DFT results

Compound & Space group & Method & Result & experiment \\
\hline
CdCl2-type CoCl2 & R-3m & DFT-LDA & V/N 18.0 Å3/atom & volume 21.09 Å³/atom (diffraction) \\
rhombohedral SiC$_4$ & No. 160 & GGA-PBE & unit-cell parameter a 2.777 Å; c 34.17 Å & - \\